iron platinum (R-3m), spins alternating (11-20) planes by PBEsol -> V/N 13 Å3/atom [measured: FePt (P4/mmm): volume 13.80 Å³/atom (diffraction)]
Sn2GeSiO8 (P2/m), +1.5% biaxial strain in the (001) plane by revPBE+D3(BJ) -> V/N 11 Å3/atom
La2NiCuSb4 (P-4m2) by revPBE -> V/N 26 Å3/atom
Sn2Ge2SSe3 (R-3m), +0.8% biaxial strain in the (0001) plane by PBE -> V/N 25 Å3/atom
FeNiP (Pm), -1% biaxial strain in the (010) plane by PET-OMat-S (machine-learned potential) -> V/N 11 Å3/atom
BaSrZr2O6 (P4/mmm) by PBE -> V/N 15 Å3/atom
Ge2CO2 (I-4m2) by MACE-MPA-0+D3(BJ) (machine-learned potential) -> V/N 12 Å3/atom
PbCdS2 (Cm), at 1.5 GPa by rev-vdW-DF2 -> V/N 23 Å3/atom
NaBiTe2 (R-3m) by r2SCAN -> V/N 33 Å3/atom
YSbTe4 (P-6m2), at 1.5 GPa by PBE -> V/N 33 Å3/atom
ordered Sc0.5In0.5N (C2/m), +2.25% biaxial strain in the (001) plane by LDA -> V/N 12 Å3/atom
rock-salt zirconium nitride by revTPSS -> V/N 12 Å3/atom [measured: volume 11.99 Å³/atom (diffraction)]
β-quartz GeO2 (P6222) by PET-MAD-S 1.6+D3(BJ) (machine-learned potential) -> V/N 16 Å3/atom [measured: GeO2 (P42/mnm): volume 9.26 Å³/atom (diffraction)]
matlockite-type BaFI by PBEsol -> V/N 28 Å3/atom [measured: volume 28.74 Å³/atom (diffraction)]
B3 zinc oxide by PBEsol+D3(BJ) -> V/N 12 Å3/atom [measured: ZnO (P63mc): volume 11.90 Å³/atom (293 K, diffraction)]
sodium antimonate (P4/mbm) by PBEsol -> V/N 12 Å3/atom [measured: NaSbO3 (R-3): volume 12.92 Å³/atom (diffraction)]